DFT results

RhAgP2O8 (space group C2/m), +3% biaxial strain in the (001) plane / HSE / maximum spin magnetic moment on a single atom: 0.645 μ_B
NiGeO3 (space group R-3, no. 148), 25% unlike-species pairs, R-3 ordering / HSE / maximum spin magnetic moment on a single atom: 1.746 μ_B
sodium uranate(V) (space group Pm-3m, no. 221) / r²SCAN / maximum spin magnetic moment on a single atom: 1.072 μ_B; vs expt.: NaUO3 (Pnma): ordered moment = 0.2 μB (for U, roughly, at a low temperature, by neutron diffraction, on a powder)
Ni2NpSi2 (space group I4/mmm, no. 139), biaxial ε∥ = +2.25%, (110) plane / PBEsol+SOC / maximum spin magnetic moment on a single atom: 3.053 μ_B / maximum absolute site-resolved orbital moment m_orb: 3.238 μ_B
VW3Te8 (space group P-6m2, no. 187) / DFT-LDA / maximum spin magnetic moment on a single atom: 0.708 μ_B
ULi2O3 (space group C2/m, no. 12) / r²SCAN / maximum spin magnetic moment on a single atom: 2.008 μ_B
PtCoSr3O6 (space group R-3c, no. 167) / r²SCAN / maximum spin magnetic moment on a single atom: 2.610 μ_B
wolframite-type nickel molybdate (space group P2/c, no. 13) / PBEsol+U / maximum spin magnetic moment on a single atom: 1.695 μ_B; vs expt.: NiMoO4 (C2/m): ordered moment = 1.62 μB (for Ni, 1.5 K, neutron powder diffraction)
LaCmBr3Cl3 (space group P-6), -3% uniaxial strain along [11-20] / r²SCAN / maximum spin magnetic moment on a single atom: 6.537 μ_B
SnMnCl6 (space group P312, no. 149) / N12-SX (remark: not the ground state) / maximum spin magnetic moment on a single atom: 4.440 μ_B
AlFeCu2O4 (space group P-3m1, no. 164), biaxial ε∥ = +1%, (10-10) plane / r²SCAN / maximum spin magnetic moment on a single atom: 4.064 μ_B
1T-Gd2CCl2 (space group P-3m1, no. 164) / r2SCAN+D3(BJ) / maximum spin magnetic moment on a single atom: 6.785 μ_B
Ni6Pd5Pt (space group Pmm2, no. 25) / GGA-PBEsol / maximum spin magnetic moment on a single atom: 0.799 μ_B
neptunium disilicide (space group C2/c, no. 15), biaxial ε∥ = +1.5%, (001) plane / HSE (remark: doubtful: the result may have an error that comes from the set-up or the analysis) / maximum spin magnetic moment on a single atom: 3.604 μ_B
SnPdU (space group P63/mmc, no. 194) / GGA-PBEsol (remark: doubtful) / maximum spin magnetic moment on a single atom: 2.169 μ_B; vs expt.: SnPdU (GaGeLi type, P63mc): ordered moment = 2 μB (for U, approximate value)
C14H12CoN2O10 (space group P-1, no. 2), under an applied pressure of 2 GPa / mTASK / maximum spin magnetic moment on a single atom: 2.792 μ_B
MnPbLi2Cl6 (space group P-1, no. 2), UUD spin structure / HSE06+SOC / maximum spin magnetic moment on a single atom: 4.546 μ_B / maximum absolute site-resolved orbital moment m_orb: 0.002 μ_B / energy relative to the solution from a ferromagnetic initial guess: -0.233 meV per Mn atom
TaNi2LuO6 (space group R3, no. 146) / TASK / maximum spin magnetic moment on a single atom: 1.639 μ_B
VTe (space group Cmcm), +2.4% uniaxial strain along [100], other dimensions held / HSE / maximum spin magnetic moment on a single atom: 2.441 μ_B
copper metavanadate (space group P-1, no. 2), biaxial ε∥ = -2.4%, (001) plane / r²SCAN / maximum spin magnetic moment on a single atom: 0.662 μ_B / elastic strain energy: 3.445 meV/atom / average in-plane stress (tensile positive): -2.025 GPa; vs expt.: unstrained CuV2O6 (triclinic, P-1): ordered moment = 0.7 μB (for Cu, 0 K, powder neutron diffraction with NMR extrapolation)
europium orthotantalate (space group C2/c, no. 15) / mBEEF / maximum spin magnetic moment on a single atom: 6.055 μ_B
C6H18Cr2N12 (space group R-3, no. 148), ε_[1-100] = -1.6%, uniaxial / rVV10 / maximum spin magnetic moment on a single atom: 2.662 μ_B / elastic strain energy: 0.165 meV/atom / uniaxial tensile stress (negative in compression): -0.346 GPa
OsNa2Cl6 (space group R-3, no. 148) / revTPSS / maximum spin magnetic moment on a single atom: 1.460 μ_B
V2TiS4Se2 (space group P3m1), on the lattice of V2CrS4Se2 / HSE / maximum spin magnetic moment on a single atom: 1.130 μ_B